LaMo11Ir4 (Immm, No. 71), two solute atoms near each other by r²SCAN+SOC (remark: doubtful: the cell's symmetry or starting geometry may have kept it from a lower structure) => density of states within about 0.4 eV of the Fermi level 1.072 states/eV per atom
TiWRh3Co3 (P-4m2, No. 115), neutral Rh on the Ti site, 32 atoms per supercell by BEEF-vdW => density of states within about 0.4 eV of the Fermi level 1.065 states/eV per atom
LuNi4Cd (F-43m), neutral Lu vacancy, 24-atom cell by DFT (LDA) => density of states within about 0.4 eV of the Fermi level 1.099 states/eV per atom
Cu2InFeSe4 (1 0 0) surface (I-42m, No. 121), 11.3 Å thick film by DFT-r2SCAN => surface energy 0.71 J/m²
Ta4MoSe10 (Cm, No. 8), neutral Se monovacancy (site 1 of 10), 45 atoms per supercell by r²SCAN+D3(BJ) => density of states within about 0.4 eV of the Fermi level 0.461 states/eV per atom
Nb3CrAl2C2 (P3m1, No. 156), Zn substituting for Al (15-fold site), substituted fraction x = 1/8 by DFT-PBEsol => substitution energy 0.54 eV
Sc4RuIr3 (I4/mmm, No. 139), neutral Ru on the Ir site (site 2 of 2), 32 atoms per supercell by DFT-PBEsol => density of states within about 0.4 eV of the Fermi level 0.343 states/eV per atom
BaHAt (P4/nmm, No. 129), neutral native Ba interstitial, 24 atoms per supercell by DFT-PBEsol (remark: doubtful: the moment doesn't fit the electron count, so bands are partly filled on this k-mesh) => net spin moment of the cell 0.779 μB, largest spin moment on one atom 0.132 μB
WCr (1 1 0) surface (Pm-3m, No. 221), 4.2 Å thick film by DFT-PBEsol => density of states within about 0.2 eV of the Fermi level 1.240 states/eV per atom
NiAgF2 (11-20) surface (R-3m, No. 166), 4.4 Å thick film by HISS => computed band gap 0.00 eV
Sc3Ag2Ga4 (0 0 1) surface (C2/m, No. 12), 21.8 Å thick film by BEEF-vdW => work function 4.24 eV
RuIrCuAl (P4mm, No. 99), Pd substituting for Cu, substituted fraction x = 1/8 by DFT-PBEsol => substitution energy -0.70 eV
NaBC (11-20) surface (P6_3/mmc, No. 194), 8.4 Å thick film by HLE17 => computed smallest direct gap 1.661 eV
Cs2HgF6 (Fm-3m, No. 225) by r²SCAN+SOC => computed band gap 0.00 eV
Ti4CuSi4 (C2/m, No. 12) by DFT-r2SCAN => shortest distance between two atoms 2.297 Å
cubic SnO2 (Pa-3, No. 205), Mg substituting for Sn, substituted fraction x = 1/16 by DFT (LDA) => computed widest gap near the Fermi level 0.713 eV, computed gap between filled and empty levels 0.000 eV [expt.: SnO2 (P42/mnm): band gap 3.5 eV (n-type electrode)]
Cs3Ag3AsP (R3m, No. 160) by DFT-r2SCAN => volume 32.7 Å³ per atom
L12 CrNi3, neutral Ni on the Cr site, 32 atoms per supercell by DFT-PBEsol => mean outward shift of the defect site's first shell of neighbours 0.006 Å, largest shift of a host atom 0.006 Å
BiSbTe3 (Pmn2_1, No. 31), 2D sheet, 1-layer by vdW-DF-cx => computed band gap 0.83 eV
ScNiAlN (1 0 0) surface (P4/nmm, No. 129), 6.6 Å thick film by DFT-HSE06 => density of states within about 0.2 eV of the Fermi level 0.291 states/eV per atom
ordered Cd0.5Zn0.5O (P1, No. 1) by DFT-r2SCAN => volume 14.0 Å³ per atom
CaIrO3-type MgGeO3 by PBEsol+SOC => computed widest gap near the Fermi level 2.895 eV, computed gap between filled and empty levels 2.895 eV [expt.: MgGeO3 (Pbca): optical gap 5.68 eV (polycrystal, 295 K, diffuse reflectance)]
ScIrSn (P4/nmm, No. 129), Zr substituting for Sc, substituted fraction x = 1/8 by DFT-PBEsol (remark: doubtful: the average over energy may be far from the value at the Fermi level itself, and can even change the other way) => density of states within about 0.4 eV of the Fermi level 0.430 states/eV per atom
La2NiS (Cmcm, No. 63), neutral native S interstitial, 32 atoms per supercell by r²SCAN+SOC => density of states within about 0.4 eV of the Fermi level 0.666 states/eV per atom
Sn3Si5C3Ge5 (Pm, No. 6), neutral Si monovacancy (site 2 of 5), 32 atoms per supercell by DFT-r2SCAN (remark: doubtful: the result may have an error that comes from the set-up or the analysis) => mean outward shift of the defect site's first shell of neighbours 0.387 Å
SiS2 (P21/c), Sb substituting for Si, 1 in 12 by r²SCAN+D3(BJ) => lattice constant a 6.332 Å, lattice constant b 7.761 Å, lattice constant c 5.930 Å, mean distance from the doped site to its 4 nearest neighbours 2.481 Å, change in volume per atom 3.119 %
Cu7Zn2, (10-10) thin film, thickness ~12 Å, Ag replacing the outermost Cu atoms by DFT-PBEsol => mean distance to the nearest neighbour 2.447 Å, height between the outermost atoms 10.68 Å, distance from a replaced site to the nearest atom of the rest of the film 2.629 Å
La2YLu3O9 (P3m1, No. 156), neutral Lu on the La site (site 2 of 2), 60 atoms per supercell by DFT-r2SCAN => mean outward shift of the defect site's first shell of neighbours -0.054 Å
HfPd4Zn5 (1 0 1) surface (P4/mmm, No. 123), 12.1 Å thick film by PET-MAD-S 1.6 (machine-learned potential) => surface energy 1.65 J/m²
SrAl2As2 (P63/mmc) by r²SCAN+D3(BJ)-ATM => hole mass (harmonic mean over directions) 0.188 m_e
AuBiTe, (001) thin film, ≈10-Å-thick layer with the outermost Bi substituted by As, indices in the ordered crystal's lattice basis by DFT-PBEsol => density of states within about 0.2 eV of the Fermi level 0.435 states/eV per atom
ordered Mg0.6Zn0.4 (1 0 0) surface (Immm, No. 71), 4.4 Å thick film by DFT-HSE06 (remark: doubtful) => density of states within about 0.2 eV of the Fermi level 0.319 states/eV per atom